Simulation summary

formula  symmetry  system  method  remark  result  observed
Bi2Sb4Te9  Cm  sheet, 2 layers  PBEsol+D3(BJ)  -  electron affinity 4.50 eV  -
Zr6GaTe2  P-62m  -  PBEsol  -  calculated band gap 0.00 eV  -
MgCd5Se5Te  Cm  Sb substituting for Cd (site 2 of 5), 1 in 15  r2SCAN+D3(BJ)  doubtful: it includes the strain energy of another functional's geometry  substitution energy 2.88 eV  -
IrCuGe2  Pnnm  (010) surface, 6.6 Å film  PET-MAD-S 1.6 (machine-learned potential)  -  surface energy 1.25 J/m²  -
AgCuNiSn  Pm  In substituting for Ag (next to 2 Ag, 2 Cu, 4 Ni and 4 Sn), 25% In  rev-vdW-DF2  -  density of states within about 0.4 eV of the Fermi level 0.407 states/eV per atom  -
Li₂ClBr  P4/mmm  neutral lithium interstitial, 32-atom simulation cell  PBE  -  net spin moment of the cell 1 μB; largest spin moment on one atom 0.059 μB  -
FeBr3  R-3  neutral Br interstitial, 32-atom cell  TPSS  doubtful  net spin moment of the cell 0.110 μB; largest spin moment on one atom 3.659 μB  -
MgZnO₂(112̄0) surface  P3m1  4.9 Å thick film  HSE06@PBE  -  ionization potential 7.14 eV  -
ZrSnSe₄  P2/m  two-dimensional structure, number of layers: 1  LDA  -  cleavage energy 0.31 J/m²  -
PbSnSe₂(100) surface  P4/nmm  8.7 Å thick film  SCAN  -  ionization potential 4.63 eV  -
graphite (C)  P6₃/mmc  two-dimensional structure, 4-layer  rev-vdW-DF2  -  work function 4.46 eV  C (graphene, P63/mmc): work function = 4.39 eV (monolayer, threshold X-PEEM)
MgCdZn₂O₄(010) surface  Cm  6.8 Å thick film  PBE  -  electron affinity 4.40 eV  -
Ba2Bi2O2Se3  C2/m  (010) surface, 4.2 Å film  PBEsol  -  ionization potential 5.01 eV  -
Sr₂ScVO₆  I4/m  -  PBEsol  -  static permittivity 135.7  -
Mg5CdO6  C2/m  neutral Mg vacancy (site 2 of 3), 24-atom cell  PBEsol  -  mean outward shift of the defect site's first shell of neighbours 0.149 Å; largest shift of a host atom 0.162 Å  -
Cs₆InAs₃  P2₁/m  -  PBE  doubtful  hole mass (harmonic mean over directions) 1.663 m_e  -
NbP(112̄0) surface  P6̄m2  9.9 Å thick film  PBEsol  -  work function 4.09 eV  -
AgO(101) surface  P4₂/mmc  5.6 Å thick film  r2SCAN+D3(BJ)  -  work function 5.78 eV  -
SnSTe  P3m1  two-dimensional structure, 3-layer  rev-vdW-DF2  -  density of states within about 0.2 eV of the Fermi level 0.396 states/eV per atom  -
In₂AsSb(112̄0) surface  R3̄m  8.3 Å thick film  LDA  -  density of states within about 0.2 eV of the Fermi level 0.579 states/eV per atom  -
Mg₂TiSn₃O₁₀  Cm  -  LDA  -  energy of mixing from MgTi2O5 and MgSn2O5 in the Cmcm structure 21.59 meV/atom  -
IrAl3  Pm-3m  -  r2SCAN  -  density of states within about 0.2 eV of the Fermi level 0.250 states/eV per atom; mean Fermi velocity 9.890 10⁵ m/s  -
CsCl-type BeNi(110) surface  -  9.1 Å thick film  WC  -  density of states within about 0.2 eV of the Fermi level 0.428 states/eV per atom  -
TiNbAlC(112̄0) surface  P6₃mc  7.7 Å thick film  r2SCAN  doubtful: it includes the strain energy of another functional's geometry  surface energy 2.68 J/m²  -
TiO₂(001) surface  Pnma  9.0 Å thick film  PBEsol  -  electron affinity 4.00 eV  TiO2 (phase not stated): electron affinity = 3.9 eV
MgAl  R3̄m  -  PET-OMAD-S (machine-learned potential)  -  energy of formation 0.04 eV per atom  -
SiGe  Pm  -  PBE  -  lattice constant a 6.855 Å; lattice constant b 3.965 Å; lattice constant c 9.693 Å; β of the conventional cell 90.06 °  -
B27 TiSi(100) surface  -  6.5 Å thick film  PET-OMat-S (machine-learned potential)  -  surface energy 2.28 J/m²  -
In3Al6CN8  P1  middle pair  r2SCAN  -  shortest distance between the two C atoms 3.363 Å  -
HfSnSi₂O₈  I4̄m2  antimony-on-tin substitution, 1-in-4 replacement  PBEsol  -  net spin moment of the cell 0.905 μB; largest spin moment on one atom 0.268 μB  -
Nb₄CN₂(100) surface  I4̄m2  8.8 Å thick film  PBEsol  -  work function 3.37 eV  -
Ga₃P₂As(010) surface  Imm2  5.8 Å thick film  HSE06@PBE  -  ionization potential 5.50 eV  -